In the lab, LaCu2 (P6/mmm) at ambient pressure shows a volume of 20.76 Å³/atom (diffraction). With optB88-vdW, we obtain for LaCu₂ [P6/mmm, #191] (P = 5 GPa) a volume of 20 Å³/atom.

Measurements on CaC2 (P-1) at ambient pressure find a volume of 16.32 Å³/atom (diffraction). Calculations on CaC₂ (calcium dicarbide) [I4/mmm, #139] (P = 15 GPa) with SCAN yield a volume of 13 Å³/atom.

Calculations on GeSi₂ [I-4m2, #119] with PET-MAD-S 1.6 (machine-learned potential) yield a volume of 21 Å³/atom.

Calculations on InAlP2 [P3m1] with PBEsol yield a volume of 23 Å³/atom.

As measured, GeS (Pnma) has a volume of 20.48 Å³/atom (diffraction). Calculations on GeS (germanium(II) sulfide) [R3m, #160] with PET-OMat-S (machine-learned potential) yield a volume of 21 Å³/atom.

Calculations on AgZnP [F-43m, #216] with AM05 yield a volume of 17 Å³/atom.

With MACE-MPA-0 (machine-learned potential), we obtain for rock-salt zirconium monoboride [Fm-3m, #225] a volume of 15 Å³/atom.

Measurements on BaF2 (Fm-3m) find a volume of 19.86 Å³/atom (diffraction). With PBEsol, we obtain for fluorite-type barium difluoride (remark: doubtful) a volume of 19 Å³/atom.

With MACE-MPA-0 (machine-learned potential), we obtain for InB₂N₂P [P3m1, #156] a volume of 11 Å³/atom.

In the lab, LuPO4 (I41/amd) shows a volume of 11.40 Å³/atom (diffraction). With PBEsol, we obtain for xenotime-type lutetium(III) phosphate a volume of 11 Å³/atom.

Experimentally, ZnSe (P63mc) has a volume of 22.39 Å³/atom (diffraction). With PBE, we obtain for 2H-zinc monoselenide a volume of 24 Å³/atom.

Experimentally, SrCl2 (Fm-3m) has a volume of 28.30 Å³/atom (diffraction). With PBEsol, we obtain for cubic strontium dichloride a volume of 28 Å³/atom.